With r2SCAN meta-GGA, we obtain for silver sodium nitrite (Cm) an average volume per atom of 13 Å³/atom. Measurements on NaAg(NO2)2 (F222) find a volume of 14.32 Å³/atom (diffraction).

With r²SCAN+U, we obtain for Mn3Fe2O4F4 (R3m) an average volume per atom of 13 Å³/atom.